Experiment gives BeO (P63mc) a band gap of 10.6 eV. With r²SCAN0, we obtain for α-BeO a theoretical energy gap of 10.84 eV.
Calculations on SrSnZnSb₂ (Cmc2₁, No. 36) (on the lattice of BaSnZnSb2) with optB88-vdW yield a theoretical energy gap of 0.00 eV.
Calculations on KAgF₂ (P6₃/mmc, No. 194) (-1.5% biaxial strain in the (11-20) plane) with HSE yield a theoretical energy gap of 3.57 eV.
Experimentally, ZnTe (P63mc) has a band gap of 2.3 eV (nanostructure, micro-photoluminescence of single nanowires at room temperature). With MS2, we obtain for wurtzite ZnTe (P6₃mc, No. 186) a theoretical energy gap of 1.62 eV.
Calculations on Sr₂Au₂PAs (P6̄m2, No. 187) with HSE yield a theoretical energy gap of 0.00 eV.
With r²SCAN, we obtain for Si₇C (Pmm2, No. 25) (+2.4% uniaxial strain along [010], other dimensions held) a theoretical energy gap of 0.00 eV.
With PBEsol+DMFT, we obtain for La₂CoGaSb (P4/mmm, No. 123) a theoretical energy gap of 0.00 eV.
With GGA-PBEsol, we obtain for CaMgInZn3 (I4/mmm) a theoretical energy gap of 0.00 eV.
Calculations on NiPdZn₂As₂ (P4̄m2, No. 115) with GGA-PBEsol yield a theoretical energy gap of 0.00 eV.
With DFT-LDA, we obtain for SnGe5P6 (Cm) (at 1.5 GPa) a theoretical energy gap of 0.00 eV.
Calculations on Sr₄Mn₄SnGe₃ (I4mm, No. 107) with HSE (remark: not the ground state) yield a theoretical energy gap of 0.00 eV.
Calculations on AuBr₃ (R3̄m, No. 166) with DFT-LDA yield a theoretical energy gap of 0.00 eV.
With HSE12, we obtain for TaWNiCu (Pmmm, No. 47) a theoretical energy gap of 0.00 eV.
Calculations on Ag₂InGaSeTe₃ (P1, No. 1) (at 6 GPa) with HSE yield a theoretical energy gap of 1.42 eV.
With SCAN0, we obtain for Be₃ZnTe₄ (P4̄3m, No. 215) a theoretical energy gap of 3.47 eV.
With DD-RSH-CAM, we obtain for InGaS₂Se (Cm, No. 8) a theoretical energy gap of 1.78 eV.